DFT results

GGA-PBEsol predicts that Sc3InSe6 in R3 has an orientationally averaged effective hole mass (harmonic average) of 0.319 m0.

HSE gives Ca2GeO6Si in R-3m, No. 166 (m/n superlattice, m = 2, n = 2) a computed bandgap energy of 3.96 eV.

MACE-MPA-0 (machine-learned potential) gives TiNbCu4Al2 in P4/mmm (1 + 1 superlattice) a C44 of 99.02 GPa, a VRH Poisson's ratio of 0.318, a speed of sound (longitudinal, polycrystalline) of 5.627 km/s, a polycrystalline shear wave velocity of 2.906 km/s and an elastic-constant Debye temperature T_D of 404.1 K.

SevenNet-0 (machine-learned potential) predicts that Ga4GeLa2Pd2Si in Pmm2, No. 25 (m/n superlattice, m = 1, n = 1) has a volume of 19.8 Å³/atom.

GGA-PBEsol predicts that ordered Sn0.5Ge0.5Se2 in I-4, No. 82 (m/n superlattice, m = 3, n = 3) has a formation energy of -0.24 eV per atom.

GGA-PBEsol predicts that AgBa2CuSb2 in P-3m1, No. 164 (m/n superlattice, m = 2, n = 2) has a bulk modulus of 48 GPa.

sX-LDA gives a freestanding sheet of At2Sn an electron affinity (EA) of 4.12 eV.

r²SCAN-L predicts that CGe3Si in Imm2, No. 44 (remark: doubtful: it includes the strain energy of another functional's geometry) has a formation energy of 0.36 eV per atom.

WC predicts that Ag4Al2BaSr in C2/m, No. 12 (m/n superlattice, m = 2, n = 2) (remark: doubtful: it includes the strain energy of another functional's geometry) has a formation energy of -0.23 eV per atom.

OFR2 predicts that MgMo3 in Pm-3n, No. 223 has a DOS within ~0.4 eV of E_F of 0.834 states/eV per atom.

Measurements on S2W (P63/mmc) find a formation enthalpy of -259.4 kJ/mol (thermochemical tables). r²SCAN+D3(BJ) predicts that S2W in R-3m, No. 166 has a formation energy of -0.67 eV per atom.

GGA-PBEsol gives Pt5Sn in Cmmm, No. 65 a volume of 15.7 Å³/atom.

GGA-PBEsol gives As4Ba2CrNi2W in C222, No. 21 (m/n superlattice, m = 1, n = 1) a mean nearest-neighbour (NN) distance of tungsten for a coordination number of 4 of 2.423 Å.

SevenNet-0 (machine-learned potential) predicts that Ca4LaLuGe2N2 in P4/mmm (1 + 1 superlattice) has a polycrystalline shear modulus in the Voigt-Reuss-Hill approximation of 36.98 GPa, an aggregate Young's modulus Y (VRH) of 93.62 GPa, a C11 of 111.2 GPa, a C12 of 28.26 GPa, a C13 of 46.66 GPa and a C33 of 144.8 GPa.

HSE predicts that Mg4ZnHgAs4 in P3m1 (2 + 2 superlattice) has a median energy of optical transitions of 3.985 eV.

HSE predicts that Co2Mn2PbSnZr2 in P-4m2, No. 115 (m/n superlattice, m = 1, n = 1) (remark: not the ground state; doubtful: the cells may be in different spin or electronic states, so their differences needn't come from the stated change) has a magnetization M of 1.18 μB/atom.